First-principles data

## Fr-Bi compound Fr<sub>3</sub>Bi (#139)
DFT (PBEsol) results
Hill-averaged Poisson ratio: 0.315

## Zr-Ru-Rh compound Zr<sub>3</sub>RuRh<sub>2</sub> (#164)
MS-PBEl results
density of states within about 0.4 eV of the Fermi energy: 0.871 states/eV per atom

## β-InSe
r2SCAN+rVV10 results
a-axis length: 4.021 Å
c lattice constant: 16.95 Å
measured: a = 4.005, c = 16.66 Å (beta polytype, hexagonal, single crystal, X-ray diffraction)

## Ti-In-Al compound Ti<sub>3</sub>InAl<sub>2</sub> (#123)
PBEsol+DMFT results
maximum PM-phase persistent d-shell moment: 0.329 μ_B
maximum instantaneous local moment of a d shell: 1.667 μ_B

## Pt-Cu compound Pt<sub>2</sub>Cu<sub>13</sub> (#2), (010) facet, 10.7-Å-thick slab
rev-vdW-DF2 results
remark: doubtful: it includes the strain energy of another functional's geometry
E<sub>surf</sub>: 2.03 J/m²

## lanthanum nickel copper silicide LaNiCuSi<sub>2</sub> (#119)
r2SCAN+SOC results
density of states within about 0.2 eV of the Fermi energy: 0.426 states/eV per atom

## HfTi<sub>4</sub>C<sub>2</sub>N<sub>3</sub> (#12)
HSE06 hybrid DFT results
density of states within about 0.2 eV of the Fermi energy: 0.260 states/eV per atom

## PdSeI<sub>2</sub> (#2)
MACE-MPA-0+D3(BJ) (machine-learned potential) results
remark: without LO-TO splitting
highest Γ-point phonon frequency: 206 1/cm